DFT results

| crystal | symmetry | case | measured | theory | result |
|---|---|---|---|---|---|
| Y2InGaN4 | Amm2 | - | - | DFT (PBEsol) | mean electron mass 0.21 m_e |
| BaAl2O4 | I41/a, #88 | - | BaAl2O4 (P6322): volume = 14.82 Å³/atom (diffraction) | hybrid DFT (HSE06) | volume 13.1 Å³/atom |
| ScGaAlN3 | P3m1, #156 | [1-100] axis strained uniaxially by -0.5% | - | DFT (r2SCAN) | volume 9.7 Å³/atom |
| YSc3O8 | Cm, #8 | biaxial ε_∥ = +1.6%, (010) plane | - | DFT (r2SCAN) | calculated band gap 3.85 eV |